First-principles data

In experiments on unstrained TiO2 (anatase, I41/amd), the smallest direct gap is 3.5 eV. When anatase TiO$_{2}$ (No. 141) (+1% [110] uniaxial strain) is calculated with WC, the calculated minimum direct energy gap is 2.335 eV. We ran r2SCAN0 on scandium indium nitride (ScInN$_{2}$) (No. 123) and found that its calculated minimum direct energy gap is 3.176 eV. When zinc indium aluminum oxide (Zn$_{2}$InAl$_{3}$O$_{8}$) (No. 166) (8 GPa) is calculated with WC, the calculated minimum direct energy gap is 3.065 eV. When In$_{2}$Si$_{2}$O$_{7}$ (No. 12) (+2% isotropic strain within the (001) plane) is calculated with HSE06@PBE, the calculated minimum direct energy gap is 4.518 eV. We ran HSE06 on scandium titanium tantalum oxide (ScTiTaO$_{6}$) (No. 102) (constrained to the AlTiTaO$_{6}$ lattice) and found that its calculated minimum direct energy gap is 4.228 eV. When barium zirconium titanium oxide (Ba$_{3}$ZrTi$_{2}$O$_{9}$) (No. 123) (+3% isotropic strain within the (100) plane) is calculated with PBEsol, the calculated minimum direct energy gap is 1.878 eV. In experiments on PbF2 (cubic, Fm-3m), the band gap is 5.0 eV. We ran HSE06 on alpha-PbF2 (Pnma) and found that its calculated minimum direct energy gap is 5.864 eV. When delafossite AgTaN$_{2}$ (No. 166) (+0.5% isotropic strain within the (11$\bar{2}$0) plane) is calculated with PBE, the calculated minimum direct energy gap is 1.234 eV. We ran HSE06@PBE on cadmium mercury sulfide (Cd$_{3}$HgS$_{4}$) (No. 156) and found that its calculated minimum direct energy gap is 1.313 eV. Experimentally, Si (Fd-3m) has a smallest direct gap of 3.45 eV (low temperature). When diamond cubic Si (No. 227) is calculated with PBE0@PBE, the calculated minimum direct energy gap is 3.912 eV. When double perovskite Cs$_{2}$AgInF$_{6}$ is calculated with GW (G0W0 from PBE), the calculated minimum direct energy gap is 4.725 eV. When a sheet of WSSe is calculated with r2SCAN, the calculated minimum direct energy gap is 1.796 eV. As measured, AlP (F-43m) has a smallest direct gap of 3.62 eV (zincblende, 298 K). When zinc-blende AlP (No. 216) is calculated with GW (G0W0 from PBE), the calculated minimum direct energy gap is 3.952 eV. We ran r2SCAN on ZnInGaTe4 (C2) (+3% biaxial strain in the (001) plane) and found that its calculated minimum direct energy gap is 1.100 eV. We ran PBE on AlBN$_{2}$ (No. 156) and found that its calculated minimum direct energy gap is 4.887 eV. When BiTeCl (P63mc) is measured, the band gap is 0.77 eV (an absorption edge that doping may raise slightly, at 5 K, by infrared transmission, on thin flakes). We ran GW (G0W0 from PBE) on BiTeCl (No. 186) (+4.5% (0001) biaxial strain, out-of-plane dimension fixed) and found that its calculated minimum direct energy gap is 1.605 eV. In the lab, unstrained CuI (F-43m) shows a band gap of 2.95 eV. We ran PBEsol on wurtzite CuI (P63mc) (+1% uniaxial strain along [0001]) and found that its calculated minimum direct energy gap is 0.996 eV. We ran PBEsol+U on HfSn3O8 (Cmmm) (on the lattice of HfTi3O8) and found that its calculated minimum direct energy gap is 2.980 eV. When GaBP2 (R3m) is calculated with HSE06@PBE, the calculated minimum direct energy gap is 2.086 eV. We ran LDA on In3AlPAs3 (R3m) (+0.75% biaxial strain in the (0001) plane) and found that its calculated minimum direct energy gap is 0.256 eV. When 2H-SiGe is calculated with GFN1-xTB (tight binding), the calculated minimum direct energy gap is 1.044 eV. We ran B3LYP on scandium indium gallium nitride (Sc$_{2}$InGaN$_{4}$) (No. 156) and found that its calculated minimum direct energy gap is 2.752 eV. We ran PBEsol on Pb$_{2}$MgSe$_{2}$Te (No. 164) (+1.6% [0001] uniaxial strain) and found that its calculated minimum direct energy gap is 0.796 eV. We ran PBEsol0 on cubic perovskite rubidium trifluorocadmate (fixed CsCdF₃ cell) and found that its calculated minimum direct energy gap is 7.101 eV.